DFT results

- B20 nickel monosilicide (space group P2_13): r2SCAN meta-GGA (remark: without LO-TO splitting) highest zone-center phonon frequency 388 cm-1; vs experiment: NiSi (Pnma): highest zone-centre phonon 398 cm⁻¹ (film, Raman scattering at room temperature)
- Y3B2 (space group R-3m): rVV10 (remark: without LO-TO splitting) highest zone-center phonon frequency 457 cm-1
- B19 WIr (space group Pmma), (100) biaxial strain, ε∥ = +1.5%, ε⊥ = 0: PET-OMat-S (machine-learned potential) (remark: without LO-TO splitting) highest zone-center phonon frequency 167 cm-1
- Pt5Au (space group P4/mmm): PET-OMat-S (machine-learned potential) (remark: without LO-TO splitting) highest zone-center phonon frequency 176 cm-1
- CuInSSe (space group I2_12_12_1): SevenNet-0 (machine-learned potential) (remark: without LO-TO splitting) highest zone-center phonon frequency 264 cm-1
- YAgOS (space group R-3m): r2SCAN meta-GGA (remark: without LO-TO splitting) highest zone-center phonon frequency 488 cm-1
- MnGaGe (space group P4/nmm): DFT (PBEsol) (remark: without LO-TO splitting) highest zone-center phonon frequency 278 cm-1
- ordered Mg0.5Hg0.5SnAs1.5P0.5 (space group P1), (001) biaxial strain, ε∥ = +2.25%, ε⊥ = 0: DFT (PBEsol) (remark: without LO-TO splitting) highest zone-center phonon frequency 314 cm-1
- SnC2N2Se2 (space group P-1), constrained to the SnC2N2S2 lattice: rVV10 (remark: without LO-TO splitting) highest zone-center phonon frequency 2075 cm-1
- AlBN2 (space group Pmc21): DFT (PBEsol) (remark: without LO-TO splitting) highest zone-center phonon frequency 1007 cm-1
- GaB2Sb3 (space group P3m1): r2SCAN meta-GGA (remark: without LO-TO splitting) highest zone-center phonon frequency 580 cm-1
- ordered PbGe0.25Sn0.75 (space group P-43m): r2SCAN meta-GGA (remark: without LO-TO splitting) highest zone-center phonon frequency 170 cm-1
- LaPdSiN (space group P4/nmm): DFT (PBEsol) (remark: without LO-TO splitting) highest zone-center phonon frequency 788 cm-1
- AuCuIn2O4 (space group P-6m2), at 4 GPa: DFT (PBEsol) (remark: without LO-TO splitting) highest zone-center phonon frequency 715 cm-1
- ordered InP0.5As0.5 (space group P3m1): DFT (PBEsol) (remark: without LO-TO splitting) highest zone-center phonon frequency 320 cm-1
- Sr2BaIn (space group P4mm): DFT (PBEsol) (remark: without LO-TO splitting) highest zone-center phonon frequency 102 cm-1
- VRh (space group Cmmm), +1.6% uniaxial strain along [001], other dimensions held: r2SCAN meta-GGA (remark: without LO-TO splitting) highest zone-center phonon frequency 323 cm-1
- ordered EuCo2As0.5P1.5 (space group Amm2): DFT (PBEsol) (remark: without LO-TO splitting) highest zone-center phonon frequency 382 cm-1
- Fr2AgSbBr2Cl4 (space group I4/mmm): DFT (PBEsol) (remark: without LO-TO splitting) highest zone-center phonon frequency 241 cm-1
- HfSn2S6 (space group R-3), P = 1.5 GPa: rVV10 (remark: without LO-TO splitting) highest zone-center phonon frequency 320 cm-1
- CsYS2 (space group R-3m): DFT (PBEsol) (remark: without LO-TO splitting) highest zone-center phonon frequency 268 cm-1
- ScCdNi4 (space group F-43m), uniaxial strain ε = +2% along [001]: r2SCAN meta-GGA (remark: without LO-TO splitting) highest zone-center phonon frequency 338 cm-1
- RhPdZnAl (space group P4mm): HSE06 hybrid DFT (remark: without LO-TO splitting) highest zone-center phonon frequency 335 cm-1
- MgHfIrZn (space group F-43m): PET-OMAD-S (machine-learned potential) (remark: without LO-TO splitting) highest zone-center phonon frequency 283 cm-1